First-principles data

- AgCNSe (Pnnm), +2.4% biaxial strain in the (010) plane: PBEsol calculated band gap 1.72 eV
- Cr3Au7 (C2/m): HISS (remark: not the ground state) calculated band gap 0.00 eV
- Ti3NbCN3 (Amm2): r2SCAN Debye temperature from elastic wave velocities 868.9 K
- 1T-niobium(IV) telluride (P-3m1), -1.6% uniaxial strain along [11-20]: HSE06+D3(BJ) average volume per atom 23.9 Å^3/atom [expt.: unstrained NbTe2 (C2/m): volume = 26.20 Å³/atom (diffraction)]
- Y2Co2CPb2 (C2/m): PET-OMat-S (machine-learned potential) lowest optical-branch frequency at the BZ center (negative for an imaginary mode) 62.19 cm^-1
- Nb2PtPd3 (Pmm2): r2SCAN-L (remark: doubtful: it includes the strain energy of another functional's geometry) E_f -0.48 eV per atom
- VSi2 (vanadium disilicide) (I4/mmm): MGGAC mean density of states in a window of roughly ±0.2 eV centred on E_F 0.369 states/eV per atom, Fermi-surface average of v_F 5.593 10⁵ m/s
- Y6FeO12 (R-3): r2SCAN net spin moment 0.21 μ_B/atom
- rock-salt hafnium(IV) carbide (Fm-3m): SCAN mean density of states in a window of roughly ±0.2 eV centred on E_F 0.123 states/eV per atom
- CaCu2AsSb (P3m1): PBEsol mean density of states in a window of roughly ±0.2 eV centred on E_F 0.436 states/eV per atom
- Sr4HgPb2 (R-3m): SevenNet-l3i5 (machine-learned potential) E_f -0.58 eV per atom
- ordered Hg0.25Zn0.75Se0.5Te0.5 (Pmm2): PBEsol (remark: doubtful: the gap is so narrow that the bands may be inverted) CBM effective mass 0.04 m₀
- CrCoPt6 (P4mm), +1% biaxial strain in the (001) plane: r2SCAN average volume per atom 14.8 Å^3/atom
- Zr3B4 (Immm): SOGGA11 average volume per atom 12.3 Å^3/atom
- Mo2Re2S5TeSe2 (Pm), +1% uniaxial strain along [100]: rVV10 mean density of states in a window of roughly ±0.4 eV centred on E_F 0.466 states/eV per atom, energy relative to the unstrained structure 0.728 meV per atom, σ_uniaxial (tensile > 0) 1.098 GPa
- B2 PtTi, at 16 GPa: EAM (force field) elastic stiffness constant C11 188.7 GPa, elastic stiffness constant C12 211.4 GPa, elastic stiffness constant C44 90.57 GPa